Calculated properties

## AgAs2 (I4/mcm)
LDA results
density of states within about 0.2 eV of the Fermi level: 0.382 states/eV per atom

## GaAl3O6 (Cm)
HSE06@PBE results
calculated smallest direct gap: 5.110 eV
lab value: GaAl3O6 (alloy, R-3c): band gap = 7.88 eV (film, XPS energy-loss onset)

## PtGe3Se3Te (P4/mmm, no. 123)
PBE results
remark: doubtful
density of states within about 0.2 eV of the Fermi level: 0.246 states/eV per atom

## ZrHfO4 (I-4m2, no. 119), (001) in-plane biaxial strain of +3%, no out-of-plane cell relaxation
PET-MAD-S 1.6 (machine-learned potential) results
energy relative to the unstrained cell: 32.73 meV/atom
mean in-plane stress, positive in tension: 11.50 GPa